Computed values

crystal  symmetry  case  theory  remark  result  observed
hexagonal AlIrU  P-62m  -  DFT (LDA)  -  electronic DOS in a window of about ±0.2 eV centered on the Fermi energy 1.729 states/eV per atom; degree of spin polarisation around E$_F$ 50.55 %; maximum site-projected spin moment 1.223 Bohr magnetons  ordered moment = 0.93 μB (for U, neutron diffraction)
triclinic ordered CuScSeTe$_{0.5}$S$_{0.5}$  P1  -  DFT-PBEsol  -  atomic volume 20.3 A^3/atom  -
tetragonal Au$_7$W  I4/mmm  -  hybrid DFT (HSE06)  doubtful: it includes the strain energy of another functional's geometry  enthalpy of formation 0.34 eV/atom  -
tetragonal AgY$_4$Mg$_3$  P4/mmm  lattice parameters set to Mg$_3$La$_4$Ag values  HSEsol  -  electronic DOS in a window of about ±0.2 eV centered on the Fermi energy 0.763 states/eV per atom  -
monoclinic Ta$_2$BaSe$_2$S$_4$  Cm  under an applied pressure of 2 GPa  MS-B86bl  -  electron band mass 1.13 m₀  -
monoclinic Ge$_2$SnO$_4$  C2/m  -  MACE-MPA-0 (machine-learned potential)  -  lowest ω$_{opt}$(Γ) (< 0 if imaginary) 86.56 cm^-1  -
trigonal Au$_3$PdNaC$_6$N$_6$  P312  -  DFT (r2SCAN)  -  atomic volume 16.8 A^3/atom  -
rhombohedral RuNaS$_3$  R-3  -  MACE-MPA-0 (machine-learned potential)  -  C$_{44}$ 3.10 GPa; polycrystalline Poisson's ratio ν (Hill average) 0.391; speed of sound (longitudinal, polycrystalline) 3.258 km s⁻¹; transverse elastic wave velocity in the polycrystal 1.380 km s⁻¹; θ$_D$ from the mean sound velocity 164.7 K  -
rhombohedral ordered Mg$_{0.5}$Zn$_{0.5}$Se  R3m  (10-10) biaxial strain, ε = +2.4%  DFT (r2SCAN)  -  electron band mass 0.16 m₀  -
CaZrPb2O6  F-43m  -  DFT (r2SCAN)  -  enthalpy of formation -2.21 eV/atom  -
monoclinic GdRbSeS  P2/m  -  SevenNet-l3i5+D3(BJ) (machine-learned potential)  -  shear modulus (VRH average) 23.09 GPa; VRH Young's modulus 58.10 GPa; polycrystalline Poisson's ratio ν (Hill average) 0.258; speed of sound (longitudinal, polycrystalline) 3.737 km s⁻¹; transverse elastic wave velocity in the polycrystal 2.133 km s⁻¹; θ$_D$ from the mean sound velocity 229.9 K  -
Hf3Ti2Se9Te  P3m1  -  DFT (LDA)  doubtful: it includes the strain energy of another functional's geometry  enthalpy of formation -1.24 eV/atom  -
trigonal SnGeTe$_3$  P-31m  (0001) biaxial strain, ε$_∥$ = -3%, ε$_⊥$ = 0  rev-vdW-DF2  -  electronic DOS in a window of about ±0.2 eV centered on the Fermi energy 0.332 states/eV per atom; strain energy E$_s$ 15.32 meV per atom; mean in-plane stress (negative in compression) -2.757 GPa  -
cubic Cu$_3$Fe$_4$YO$_{12}$  Im-3  parallel spin configuration  DFT (r2SCAN)  -  electronic DOS in a window of about ±0.4 eV centered on the Fermi energy 0.206 states/eV per atom; degree of spin polarisation around E$_F$ 30.76 %; maximum site-projected spin moment 3.542 Bohr magnetons  -
tetragonal AlAg$_7$  I4/mmm  -  GFN1-xTB (tight binding)  -  bulk modulus B$_0$ 99 GPa  -
SrH2S2  P-3m1  -  r2SCAN+rVV10  -  bulk modulus B$_0$ 18 GPa  -